When RuC (F-43m) is calculated with QSGW, the calculated band gap Eg is 1.03 eV. When Mg4V2O9 (P-3c1, No. 165) is calculated with HSE06, the calculated band gap Eg is 3.51 eV. We ran r2SCAN on Hg2ZnTe2Se (Imm2, No. 44) and found that its calculated band gap Eg is 0.00 eV. We ran r2SCAN on MgWSiN4 (R-3, No. 148) and found that its calculated band gap Eg is 2.00 eV. We ran HSE06+D3 on AgGaP2Se6 (P-31c, No. 163) and found that its calculated band gap Eg is 1.38 eV. When AgGaP2Se6 (β, trigonal) is measured, the band gap is 1.91 eV. When BiAsO3 (Pnn2, No. 34) is calculated with DD-RSH-CAM with spin-orbit coupling, the calculated band gap Eg is 4.35 eV. We ran DD-r²SCANH with spin-orbit coupling on stannite-type Ag2ZnGeS4 and found that its calculated band gap Eg is 1.96 eV. Experimentally, it has a band gap of 2.5 eV (tetragonal). When Ba2NbO4 (P4/mmm, No. 123) is calculated with r2SCAN, the calculated band gap Eg is 0.00 eV. When TiSi15C16 (P3m1) is calculated with HSE06, the calculated band gap Eg is 3.19 eV. We ran HSE06 on Tl2HgS4 (I-4) and found that its calculated band gap Eg is 1.12 eV. We ran r²SCANh on MgWO4 (C2/m, No. 12) and found that its calculated band gap Eg is 3.98 eV. Measurements on MgWO4 (P2/c) find an optical gap of 4.17 eV (at an unstated temperature, by ultraviolet–visible spectroscopy, on a sample made by solid-state reaction). We ran HSE06 on HfO2 (P42/nmc) and found that its calculated band gap Eg is 6.34 eV. Experiment gives HfO2 (phase not stated) a band gap of 5.8 eV (approximate). When Zn3TeSe2 (Imm2, No. 44) is calculated with r2SCAN, the calculated band gap Eg is 1.57 eV. When LaNiAsO6 (P-6c2, No. 188) is calculated with HSE06, the calculated band gap Eg is 3.19 eV. When Pt3Pb2S2 (R-3m, No. 166) is calculated with r2SCAN, the calculated band gap Eg is 0.00 eV. We ran GW (G0W0 from r²SCAN) on K2PdP2 (Cmcm, No. 63) (start: r²SCAN) and found that its calculated band gap Eg is 1.66 eV.